Calculated properties

1. SrLiP (P-6m2), +2.4% biaxial strain in the (11-20) plane: DFT (LDA) (remark: without LO-TO splitting) top optical phonon 443 cm⁻¹
2. TiRaO3 (Pm-3m): DFT (r2SCAN) (remark: without LO-TO splitting) top optical phonon 449 cm⁻¹
3. Ga4Sr2BaO9 (R32), on the lattice of BaSr2In4O9: DFT (r2SCAN) (remark: doubtful; without LO-TO splitting) top optical phonon 516 cm⁻¹
4. PbNaSb (P63mc): DFT-PBEsol (remark: without LO-TO splitting) top optical phonon 150 cm⁻¹
5. Be4Se3O (P-43m): DFT-PBEsol (remark: without LO-TO splitting) top optical phonon 646 cm⁻¹
6. Heusler SnPd2Hf, -1.6% biaxial strain in the (001) plane: DFT-PBEsol (remark: without LO-TO splitting) top optical phonon 149 cm⁻¹
7. Pd2SrAs2 (I4/mmm): DFT (r2SCAN) (remark: without LO-TO splitting) top optical phonon 197 cm⁻¹
8. Ti3HfSi2C6 (P3m1), +0.75% biaxial strain in the (0001) plane: DFT-PBEsol (remark: without LO-TO splitting) top optical phonon 787 cm⁻¹
9. In2AuTi (P4/mmm), -3.6% uniaxial strain along [001]: optB88-vdW (remark: without LO-TO splitting) top optical phonon 210 cm⁻¹
10. RhNaTe2 (R-3m): HISS (remark: without LO-TO splitting) top optical phonon 220 cm⁻¹
11. Sc4As3Se (Pm-3m): DFT (r2SCAN) (remark: without LO-TO splitting) top optical phonon 246 cm⁻¹
12. CuAu-type copper indium sulfide, +1% biaxial strain in the (001) plane, other dimensions held: DFT (LDA) (remark: without LO-TO splitting) top optical phonon 308 cm⁻¹ [lab value: unstrained CuInS2 (I-42d): highest zone-centre phonon 328 cm⁻¹ (infrared spectroscopy)]
13. CuFe4Cr (F-43m): DFT (r2SCAN) (remark: without LO-TO splitting) top optical phonon 397 cm⁻¹
14. ZrTa2Si2C5 (P3m1): DFT-PBEsol (remark: without LO-TO splitting) top optical phonon 747 cm⁻¹
15. SnCuAgTi (F-43m): vdW-DF2 (remark: without LO-TO splitting) top optical phonon 133 cm⁻¹
16. ZnCs2F4 (I4/mmm), on the lattice of Fr2ZnF4: DFT (r2SCAN) (remark: without LO-TO splitting) top optical phonon 392 cm⁻¹
17. MgHg2SeTe2 (Cm): DFT-PBEsol (remark: without LO-TO splitting) top optical phonon 277 cm⁻¹
18. L21 GaMnCo2, +2% biaxial strain in the (111) plane: DFT (r2SCAN) (remark: without LO-TO splitting) top optical phonon 280 cm⁻¹ [lab value: GaMnCo2 (Fm-3m): highest zone-centre phonon 260 cm⁻¹ (film, room-temperature infrared reflectance and transmittance)]
19. AlInAgZr (Pmmm): PET-MAD-S 1.6 (machine-learned potential) (remark: without LO-TO splitting) top optical phonon 286 cm⁻¹
20. Al2NiPt (I-4m2): DFT-PBEsol (remark: without LO-TO splitting) top optical phonon 374 cm⁻¹
21. Ni3C (R-3c): SevenNet-l3i5 (machine-learned potential) (remark: without LO-TO splitting) top optical phonon 683 cm⁻¹
22. Zn5Au (P-62m), -0.5% biaxial strain in the (0001) plane: DFT-PBEsol (remark: without LO-TO splitting) top optical phonon 205 cm⁻¹
23. AgCs3Te (P63/m), -0.5% uniaxial strain along [0001]: hybrid DFT (HSE06) (remark: without LO-TO splitting) top optical phonon 136 cm⁻¹
24. ZnHg2Mg2S5 (R3m), -2.25% biaxial strain in the (11-20) plane: MACE-MPA-0 (machine-learned potential) (remark: without LO-TO splitting) top optical phonon 365 cm⁻¹